S2Sb2SnTe2 (R-3m) / DFT (r2SCAN) (remark: doubtful: the average over energy may be far from the value at the Fermi level itself, and can even change the other way) / density of states within about 0.4 eV of the Fermi level 0.346 states/eV per atom
CdO4Zn3 (Pm-3m) / DFT (PBEsol) / density of states within about 0.4 eV of the Fermi level 0.032 states/eV per atom
CdCuS2 (P3m1), (11-20) surface plane, slab thickness = 5.7 Å / DFT (PBEsol) / mean distance to the nearest neighbour 2.271 Å / distance between the film's outermost nuclei 4.437 Å / shortest distance between two atoms 2.189 Å
CoMnP (Pnma) / PBE+D2 / density of states within about 0.4 eV of the Fermi level 0.512 states/eV per atom / spin polarisation near the Fermi level -16.65 % / largest spin moment on one atom 2.528 μB
Al5NiPt2Ru2 (P4mm) / DFT (PBE) / lattice constant a 3.076 Å / lattice constant c 14.53 Å
trimagnesium diphosphide (Pn-3m), (111) surface plane, slab thickness = 13.8 Å / HSE06@PBE / ionization energy 4.62 eV
InN2Sc (Pmmn) / DFT (PBEsol) / elastic Debye temperature 604.5 K
CdCl2 (R-3m) / hybrid DFT (HSE06) / calculated smallest direct gap 4.837 eV; vs measured: band gap 6.4 eV (single crystal, near-normal-incidence reflectance)